* Sc4SeS5, sheet: PBEsol0 computed band gap 2.8 eV
* AlBN2 [P3m1], uniaxial strain ε = -3% along [11-20]: PBEsol+D3(BJ) computed band gap 3.7 eV
* rhombohedral SbI3: GW (G₀W₀@PBE) computed band gap 2.7 eV [expt.: band gap = 2.3 eV]
* Sn2CaBaO6 [I-42m]: r2SCANh computed band gap 3.2 eV
* NbTa3Se8, atomically thin sheet: DFT-PBEsol computed band gap 0.0 eV
* Zn3Cd5SSe7 [R3m], (0001) biaxial strain, ε∥ = -3.6%, ε⊥ = 0: DFT-PBEsol computed band gap 0.4 eV
* Ba2PSbS6 [Fm-3m]: PW91 computed band gap 0.0 eV
* GeSb2Se2Te2 [Imm2], under 0.5 GPa: DFT (r2SCAN) computed band gap 0.0 eV
* LiNaSO [P3m1]: r2SCAN0 computed band gap 2.4 eV
* ZrHfO4 [P-4m2], uniaxial strain ε = -2% along [001]: HSE06@PBE computed band gap 6.1 eV
* Ti2N2O [Cmc21], strained +3.6% in shear between [100] and [001]: HSEsol (remark: doubtful: the step to a band edge, which was taken from another method's bands, may not hold here) computed band gap 3.1 eV
* Cs3CuS [P63/mmc], on the lattice of Cs3AgS: DFT-PBEsol computed band gap 1.7 eV
* SnGeS2Se2, atomically thin sheet, εxx = +2%, other strain components zero, x ∥ shortest lattice vector: DFT (r2SCAN) computed band gap 0.6 eV
* Ti3PbSr2O9 [P4/mmm], +1% biaxial strain parallel to (001): hybrid DFT (HSE06) (remark: doubtful: the step to a band edge, which was taken from another method's bands, may not hold here) computed band gap 3.1 eV
* orthorhombic CaHfO3 [Pnma], +1.5% biaxial strain in the (100) plane: DFT-PBE computed band gap 4.7 eV
* GaSc3N4 [P4/mmm]: hybrid DFT (HSE06) computed band gap 1.2 eV
* Tl2TeCl6 [Fm-3m], uniaxial strain ε = -2% along [001]: PBE0@PBE computed band gap 3.6 eV
* HfZr3O8 [Pmm2], -1.6% uniaxial strain along [010]: HSE06@PBE computed band gap 6.2 eV
* TiHf5N6 [P-3m1]: DFT-PBEsol computed band gap 0.0 eV
* NdOCl [Cmme], uniaxial strain ε = +1% along [100]: DFT-PBE computed band gap 0.5 eV [expt.: NdOCl (P4/nmm): band gap = 4.57 eV (nanostructure)]
* Ti2MgO4 [Fd-3m], under 5 GPa: DFT (r2SCAN) computed band gap 0.0 eV
* Al6Cu2Ru [I4/mmm]: DFT-PBEsol computed band gap 0.0 eV
* MgPbLi2P2O8 [P-3], uniaxial strain ε = +1.6% along [11-20]: HSE06@PBE computed band gap 6.4 eV
* hexagonal delafossite CuYO2: GW (G₀W₀@PBE) computed band gap 3.7 eV [expt.: CuYO2 (phase not stated): optical gap = 3.5 eV]